With HSEsol+SOC, we obtain for La2Pd2GeAs [No. 187] (P = 1 GPa) a volume of 22 Å^3/atom.
Calculations on ordered Ga0.75Al0.25P0.5Sb0.5 [No. 35] with PET-OMAD-S (machine-learned potential) yield a Debye temperature from elastic constants of 308.4 K.
With PBEsol, we obtain for TaW2Mo [No. 216] a heat of formation of -0.1 eV per atom.
Experiment gives unstrained PtAl (cubic chiral B20 (FeSi type), P213) a band gap of 0 eV (metallic, no gap). Calculations on B20 PtAl [No. 198] (under uniaxial strain of +3.6% in the [111] direction, other dimensions fixed) with LDA yield a calculated energy gap of 0.0 eV.
With PBEsol, we obtain for Ca3GeO5 [No. 215] (remark: without LO-TO splitting) an ω_max(Γ) of 758 cm^-1.
With r2SCAN+D3(BJ)-ATM, we obtain for In2Al2N3P [Cm] (+0.5% uniaxial strain along [001]) a strain energy of 0.200 meV atom⁻¹ and a uniaxial stress (tension positive) of 0.855 GPa.
With PBEsol, we obtain for MoPt2Au2 [P-3m1] (-1% uniaxial strain along [1-100]) a volume of 16 Å^3/atom.
Measurements on unstrained TaB2 (P6/mmm) find a band gap of 0 eV (metallic, no gap). With r²SCAN, we obtain for AlB2-type TaB2 [P6/mmm] (+2.4% biaxial strain in the (10-10) plane, other dimensions held) a calculated energy gap of 0.0 eV.
Calculations on NaLuTe2 [R-3m] with WC yield a calculated energy gap of 1.2 eV.
With PET-OMat-S (machine-learned potential), we obtain for BaAg2AlSn [No. 44] a lowest optical phonon frequency at Γ (imaginary shown as negative) of 48.84 cm^-1.
In experiments on Ni2GeO4 (spinel, Fd-3m) at ambient pressure, the ordered moment is 2.2 μB (for Ni, neutron diffraction). Calculations on spinel Ni2GeO4 (P = 16 GPa) with HSE12s yield a maximum site-projected spin moment of 1.776 μ_B.
With MS1, we obtain for YScIn2N4 [No. 25] an average electron effective mass of 0.21 m0.
With PBEsol+DMFT, we obtain for marcasite FeS2 (P = 4 GPa) a largest persistent d-electron local moment in the paramagnet of 0.000 μ_B and a largest unscreened (instantaneous) d-shell local moment of 1.411 μ_B.
Calculations on La2SrSnO6 [No. 148] with LDA yield a volume of 15 Å^3/atom.
With PBEsol+DMFT, we obtain for BaFe2PAs [No. 42] a largest persistent d-electron local moment in the paramagnet of 0.286 μ_B, a largest unscreened (instantaneous) d-shell local moment of 1.762 μ_B and a QP mass enhancement of 1.457.
With rVV10, we obtain for WVTe4 [No. 38] a volume of 27 Å^3/atom.
With TM, we obtain for SrPdSb [No. 187] a heat of formation of -0.9 eV per atom.
Calculations on ZnSbAs2 [No. 8] with PET-OMAD-S (machine-learned potential) yield a heat of formation of 0.0 eV per atom.
Calculations on Zr3N [No. 167] with HSE06 (remark: doubtful: it includes the strain energy of another functional's geometry) yield a heat of formation of -1.0 eV per atom.
Calculations on Ag2AuSbTe4 [No. 121] with r²SCAN yield a heat of formation of 0.0 eV per atom.
Calculations on CdMgS2 [Pmn21] (-2.4% uniaxial strain along [001]) with r2SCANh yield a calculated E_g^dir of 3.155 eV.
With PBEsol, we obtain for BiCrO3 [No. 161] a heat of formation of -1.6 eV per atom.
As measured, LaN (Fm-3m) has a volume of 18.62 Å³/atom (diffraction). With r²SCAN, we obtain for B1 LaN a volume of 19 Å^3/atom.
With optPBE-vdW, we obtain for Nb2NiSi2 [No. 71] a volume of 14 Å^3/atom.
With r²SCAN, we obtain for Mg2ZnN2 [No. 139] (P = 12 GPa) a volume of 11 Å^3/atom.
With HSE06, we obtain for ordered In0.625Ga0.375As [No. 160] a calculated energy gap of 0.4 eV.
Calculations on ordered Sc2P0.5As0.5Bi [No. 10] (P = 1 GPa) with MS2 yield a calculated energy gap of 0.0 eV.
Calculations on CsLiSnBr6 [No. 149] with MACE-MPA-0+D3(BJ) (machine-learned potential) yield a volume of 37 Å^3/atom.
Calculations on Sc2GeSb2Te7 [P-3m1] (+1% biaxial strain in the (0001) plane) with rVV10 (remark: without LO-TO splitting) yield an ω_max(Γ) of 216 cm^-1.
With optB86b-vdW, we obtain for BeCN2 [No. 119] a compression modulus of 122 GPa.
Calculations on Ti3WIn2 [No. 123] with PBEsol yield a volume of 18 Å^3/atom.
With PET-MAD-S 1.6 (machine-learned potential), we obtain for ordered CdBeS0.5Te1.5 [No. 156] a volume of 27 Å^3/atom.